Computed values

DFT (PBE) run on B2 ruthenium aluminide finished: near-Fermi-level density of states (DOS, window half-width ≈ 0.2 eV) = 0.767 states/eV per atom, mean magnitude of the group velocity on the Fermi surface = 5.710 10⁵ m/s
LAK run on ScRh3B (Pm-3m), C substituting for B, 12.5% C finished: near-Fermi-level density of states (DOS, window half-width ≈ 0.4 eV) = 0.476 states/eV per atom
PBE+D3(BJ) run on ScPd5I2 (I4/mmm, #139), free-standing 2D crystal, 1L finished: mean NN distance = 2.750 angstrom, thickness d from the bottommost to the topmost atom = 7.471 angstrom, lattice parameter along the a axis = 4.049 angstrom
DFT (PBEsol) run on TiAg3 (Pm-3m, #221), Hf_Ti center, 25% Hf doping finished: lattice parameter along the a axis = 4.101 angstrom, ⟨d⟩ from the doped site to its 12 NNs = 2.907 angstrom
DFT (PBEsol) run on FeCoB(110) (Fmmm, #69), 3.5 Å thick film finished: γ_surf = 3.0 J m⁻²
DFT (PBE) run on CuPt-type In0.5Ga0.5As(11-20), 4.2 Å thick film finished: electron affinity χ = 3.3 eV
EAM (force field) run on MgCuAg (Imma, #74) finished: volume = 17 Å3/atom
PBE+D3 run on ordered Ga0.25Al0.75N (P-43m, #215) finished: calculated max. energy gap near EF = 3.436 eV, calculated ε(lowest unoccupied) − ε(highest occupied) = 3.436 eV; vs expt.: Ga0.25Al0.75N (alloy, wurtzite, P63mc): band gap = 5.25 eV (film, 300 K, deep-UV photoluminescence)